When Sn (Pm-3m) is calculated with GFN1-xTB (tight binding), the V/N is 24 Å^3/atom. In experiments on Sn (I41/amd), the volume is 27.06 Å³/atom (298 K, diffraction). We ran CHGNet 0.3.0 (machine-learned potential) on LiFeBiNbO6 (Pm) and found that its modulus of rigidity (Hill average) is 25.59 GPa, its VRH-averaged elastic modulus E is 64.66 GPa, its Poisson's ratio (Voigt–Reuss–Hill average) is 0.263, its polycrystalline longitudinal elastic wave velocity vl is 3.874 km s⁻¹, its transverse sound velocity vt of the polycrystalline aggregate is 2.196 km s⁻¹ and its Debye temperature from elastic wave velocities is 298.7 K. When SrTi₂SnO₆ (P4/mmm) is calculated with PBEsol (remark: without LO-TO splitting), the top zone-centre optical mode is 789 cm^-1. We ran PET-MAD-S 1.6 (machine-learned potential) on Co₄GeSi₃ (R3) (-3% (101̄0) biaxial strain) and found that its elastic strain energy is 24.22 meV per atom and its average in-plane normal stress (+ tensile, − compressive) is -12.62 GPa. When InTe-II is calculated with PBE+D3(BJ) (remark: without LO-TO splitting), the top zone-centre optical mode is 88 cm^-1. When Pb₂GeSe₃ (P3m1) (P3m1 ordering, 17% unlike pairs) is calculated with PET-MAD-S 1.6 (machine-learned potential) (remark: doubtful: the cells may differ in a second way, such as a distortion that only some of them made, so their differences needn't come from the stated change), the E_rel (reference: P3̄m1 ordering, 33% unlike pairs) is 1.051 meV per atom. We ran PET-OMat-S (machine-learned potential) on Ru₂Co₂Cu₃Al₇ (P4mm) (remark: without LO-TO splitting) and found that its top zone-centre optical mode is 382 cm^-1. We ran r2SCAN+SOC on Ta3CB2 (Amm2) (remark: doubtful: it includes the strain energy of another functional's geometry) and found that its enthalpy of formation is -0.4 eV per atom. When Y₂Re₂AlSb (Amm2) is calculated with LDA (VWN), the DOS near EF (about ±0.2 eV) is 0.712 states/eV per atom. We ran r2SCAN+D4 on zinc-blende MgSe (F-43m) and found that its V/N is 26 Å^3/atom. We ran PBEsol+SOC on a sheet of MgSiSe3 and found that its calculated band-gap energy is 0.0 eV. We ran r2SCAN on GaAlSb₂ (Cm) and found that its minimum first-shell distance around Ga is 2.657 angstrom and its longest Ga–neighbour distance in the first coordination sphere is 2.664 angstrom. We ran PBEsol on Ti₂Ta₂NbCo₅ (P4/mmm) and found that its volumetric mass density is 10.66 g/cm³, its avg. NN distance rNN is 2.557 angstrom, its unit cell dimension a is 2.808 angstrom, its c is 16.70 angstrom and its average first-shell bond length around the Co site is 2.726 angstrom. We ran PBE+D3(BJ) on RuS2 (P-3m1) and found that its V/N is 16 Å^3/atom. Measurements on RuS2 (Pa-3) find a volume of 14.72 Å³/atom (diffraction). We ran r2SCAN on GeSiO4 (P21/c) (remark: doubtful: the differences between the cells may be largely numerical noise or rounding) and found that its me* is 0.38 m_0. We ran r2SCAN on Ag6InSn (Pmm2) (+0.5% biaxial strain in the (100) plane) and found that its V/N is 19 Å^3/atom. We ran r2SCAN on HfGeSi₄N₈ (R3m) (ε_biax = -3% in the (101̄0) plane, all other strains zero) and found that its me* is 0.40 m_0. When Na₂H₂OSe (Pm) (under 8 GPa pressure) is calculated with PBE, the calculated minimum direct energy gap is 2.924 eV. When InAlO3 (P63/mmc) (+2% biaxial strain in the (10-10) plane) is calculated with r2SCAN, the me* is 0.29 m_0. We ran PBEsol on TaW₃Ag (Cm) (under 5 GPa pressure) and found that its DOS near EF (about ±0.2 eV) is 0.619 states/eV per atom. When Ge₃Si (P3̄m1) is calculated with HSE06, the calculated band-gap energy is 0.7 eV. When MnFeF₄ (Cmmm) is calculated with PBEsol, the unit cell dimension a is 6.801 angstrom, the b lattice parameter is 6.863 angstrom, the c is 3.179 angstrom, the volumetric mass density is 4.180 g/cm³ and the avg. NN distance rNN is 2.044 angstrom. When Al3As2Sb (P2/m) is calculated with PET-MAD-S 1.6 (machine-learned potential), the minimum optical phonon frequency ω_min at the Γ point (imaginary modes negative) is -58.98 cm^-1. We ran revTPSS on PbSiCTe (R3m) (remark: doubtful: it includes the strain energy of another functional's geometry) and found that its enthalpy of formation is 0.6 eV per atom.